Simulation summary

Hg3SeTe2 (C222), in the unit cell of Cd3SeTe2 by PBE → calculated bandgap 0.00 eV
ZnPbS2 (R-3m), 6 GPa by PET-OMat-S (machine-learned potential) → atomic volume 19.8 Å3/atom
CoMnSrAs2 (I-4m2), (001)-plane biaxial strain: +1.6% by PBEsol → a 3.956 Å, lattice parameter c 11.29 Å, ρ_calc 6.608 g/cm3, mean NN distance 2.492 Å, shortest As–neighbor distance in the first coordination shell 2.304 Å, distance from arsenic to the furthest atom in its first coordination sphere 2.304 Å
RbB3C5 (Amm2) by PBEsol → DOS within ~0.2 eV of EF 0.183 states/eV per atom
Ru4NbTaTi2 (P4/mmm), (001)-plane biaxial strain: +2.4% by PET-MAD-S 1.6 (machine-learned potential) → energy relative to the unstrained structure 14.84 meV per atom, mean biaxial stress (tension positive) 6.667 GPa
WReS3Te (P3m1) by MACE-MPA-0 (machine-learned potential) (remark: doubtful: it includes the strain energy of another functional's geometry) → formation energy from the elements -0.32 eV per atom
cristobalite-type boron phosphate by r2SCAN (remark: doubtful) → directionally averaged hole effective mass (harmonic mean) 3.649 m_e
HfSSe (P63mc), at 1 GPa by rev-vdW-DF2 → atomic volume 22.6 Å3/atom
GaP (R-3m), +1.2% biaxial strain in the (0001) plane by r2SCAN → calculated direct band gap 1.430 eV [observed: unstrained GaP (F-43m): smallest direct gap = 2.74 eV (approximate)]
ZnCdSSe (Pmm2), (100)-plane biaxial strain: +0.75% by Stillinger-Weber (force field) (remark: without LO-TO splitting) → highest Γ-point phonon frequency 427 1/cm
CrHf2N3 (P-3m1) by PBE+rVV10L → atomic volume 10.6 Å3/atom
Al8WTi3 (Amm2) by PBEsol → formation energy from the elements -0.33 eV per atom
W5Mo2 (Fmmm), +3.6% uniaxial strain along [010], other dimensions held by r2SCAN (remark: doubtful) → energy relative to the unstrained structure 29.81 meV per atom
GeSi5N8 (Pm), -2% biaxial strain in the (001) plane by r2SCAN → distance from nitrogen to the furthest atom in its first coordination sphere 1.818 Å, perpendicular strain ε⊥ along the (001) normal 1.399 %
hcp lanthanum (P6_3/mmc), [11-20] axis strained uniaxially by +2.4% by LDA → atomic volume 35.7 Å3/atom [observed: unstrained La (Fm-3m): volume = 37.13 Å³/atom (diffraction)]
antiperovskite Ca3NBi by PBE (remark: doubtful: the gap is so narrow that the bands may be inverted) → directionally averaged hole effective mass (harmonic mean) 0.102 m_e
In3Au3N2P2 (P4mm) by PBEsol → atomic volume 18.7 Å3/atom
WMoSe4 (P-6m2) by GW (G₀W₀@PBE) (remark: doubtful) → calculated bandgap 1.12 eV [observed: Mo0.5W0.5Se2 (monolayer, P63/mmc): optical gap = 1.63 eV (monolayer, 12 K, photoluminescence)]
In2NSb (P-4m2), 3 GPa by PBEsol → DOS within ~0.2 eV of EF 0.403 states/eV per atom, mean Fermi velocity ⟨vF⟩ 4.912 10⁵ m/s
hexagonal close-packed iridium by PET-OMat-S (machine-learned potential) → B0 335 GPa [observed: Ir (fcc, Fm-3m): bulk modulus = 383 GPa (powder, 300 K, diamond-anvil cell x-ray diffraction)]
Zr2TiPb3O9 (Cmmm) by PBEsol → me* 0.53 m_e
Ba3B2As4 (P2_12_12_1), 2 GPa by r2SCAN → atomic volume 30.0 Å3/atom
VGaMg2P4 (I-4), (100)-plane biaxial strain: -1% by PBEsol (remark: without LO-TO splitting) → highest Γ-point phonon frequency 422 1/cm
Zr2HfSe6 (C2/m), [100] axis strained uniaxially by +2.4% by PBE+D3(BJ) → a 19.82 Å, lattice constant b 3.724 Å, lattice parameter c 6.024 Å, ρ_calc 6.234 g/cm3, mean NN distance 2.681 Å, shortest Hf–neighbor distance in the first coordination shell 2.669 Å
Zr2NbO6 (P-3m1), (0001)-plane biaxial strain: +3.6%, cell clamped out of plane by WC → energy relative to the unstrained structure 45.42 meV per atom, mean biaxial stress (tension positive) 17.29 GPa
Y2ScAlO6 (P-6m2), at 1.5 GPa by GW (G₀W₀@PBE) → calculated direct band gap 5.482 eV
cubic PbTiO3 (Pm-3m), started as Pmmm by HSEsol → calculated direct band gap 2.660 eV
NbBiBa2O6 (Amm2) by RPBE (remark: doubtful) → me* 3.96 m_e
cubic LaAlO3 (Pm-3m), +1% biaxial strain in the (001) plane by PET-MAD-S 1.6 (machine-learned potential) (remark: without LO-TO splitting) → highest Γ-point phonon frequency 672 1/cm
BiLi6NaO6 (R-3m) by PBE → atomic volume 10.8 Å3/atom
Ba3GeO5 (I4/mcm), (001)-plane biaxial strain: +0.5% by PET-OMat-S (machine-learned potential) → atomic volume 18.1 Å3/atom
SnHfO4 (Cmmm), (100)-plane biaxial strain: +1.6% by PBE0@PBE → calculated bandgap 4.47 eV